Computed values

DFT-HSE06 run on CaMgSnS4 (space group Pmc2_1) finished: theoretical smallest direct gap = 2.27 eV
r²SCAN+rVV10 run on Cs2Cd6S7 (space group P4_2nm) finished: theoretical smallest direct gap = 1.78 eV
DFT-HSE06 run on PtGe2O6 (space group P21/c) finished: theoretical smallest direct gap = 3.31 eV, theoretical E_gap with SO coupling = 3.26 eV
DFT-HSE06 run on ordered Ga0.25Al0.75As0.5P0.5 (space group C2) finished: theoretical smallest direct gap = 2.16 eV, mass density = 3.47 g cm⁻³, energy relative to the most stable decomposition products = 13 meV per atom
r²SCAN+U run on MgV2Si4O10(OH)F (space group P1) finished: theoretical smallest direct gap = 2.67 eV
DFT-r2SCAN run on double perovskite Cs2NaScCl6 finished: theoretical smallest direct gap = 4.39 eV
DFT-HSE06 run on Cs2NaYBr6 (space group I4/m) finished: theoretical smallest direct gap = 5.51 eV
DFT-HSE06 run on BaInAlO4 (space group P6_3) finished: theoretical smallest direct gap = 4.42 eV, theoretical E_gap with SO coupling = 4.36 eV
DFT-HSE06 run on ordered Hg0.45Cd0.55Te0.2S0.8 (space group P-4) finished: theoretical smallest direct gap = 0.98 eV, theoretical E_gap with SO coupling = 0.84 eV
DFT-HSE06 run on MgGa2SnN4 (space group I-4) finished: theoretical smallest direct gap = 2.39 eV
DFT-HSE06 run on ordered Mg0.5Hg0.5O (space group R-3m) finished: theoretical smallest direct gap = 3.76 eV, mass density = 7.94 g cm⁻³, energy relative to the most stable decomposition products = 16 meV per atom
DFT-r2SCAN run on BaB5C2N2H3 (space group Cm) finished: theoretical smallest direct gap = 2.23 eV, theoretical E_gap with SO coupling = 1.76 eV
r²SCAN+rVV10 run on Hg2ScIn3Sn2S12 (space group C2/m) finished: theoretical smallest direct gap = 1.06 eV
HSEsol run on β-HgS (space group F-43m) finished: theoretical smallest direct gap = 0.30 eV, mass density = 7.73 g cm⁻³, energy relative to the most stable decomposition products = -180 meV per atom [expt.: density 7.73 g/cm³ (β (black), powder); HgS (F-43m): optical gap 0.54 eV (film, absorption edge from transmission and reflection)]
DFT-HSE06 run on ordered AlSb0.25As0.75 (space group P-43m) finished: theoretical smallest direct gap = 1.36 eV
r²SCAN+U run on ilmenite-type MnSnO3 finished: theoretical smallest direct gap = 1.62 eV, theoretical E_gap with SO coupling = 1.55 eV
r²SCAN+rVV10 run on TiTaN3 (space group C2/m) finished: theoretical smallest direct gap = 1.96 eV
DFT-HSE06 run on In2S3 (space group Ia-3) finished: theoretical smallest direct gap = 1.75 eV [expt.: In2S3 (β, I41/amd): smallest direct gap 2.0 eV (300 K, optical)]
DFT-HSE06 run on chalcopyrite ZnGeP2 (space group I-42d) finished: theoretical smallest direct gap = 2.01 eV [expt.: smallest direct gap 2.37 eV (chalcopyrite, 298 K)]
DFT-HSE06 run on Cs3MoO5 (space group I4/mmm) finished: theoretical smallest direct gap = 3.49 eV, theoretical E_gap with SO coupling = 3.44 eV
DFT-HSE06 run on Tb2Br3 (space group C2/m) (remark: 4f levels left out) finished: theoretical smallest direct gap = 1.28 eV
DFT-HSE06 run on Mg17Sb4Te11 (space group Imm2) finished: theoretical smallest direct gap = 2.54 eV, theoretical E_gap with SO coupling = 2.33 eV
DFT-HSE06 run on TlOCN (space group Ima2) finished: theoretical smallest direct gap = 3.45 eV
DFT-HSE06 run on Sc2Mo3O12 (space group P-421m) finished: theoretical smallest direct gap = 4.70 eV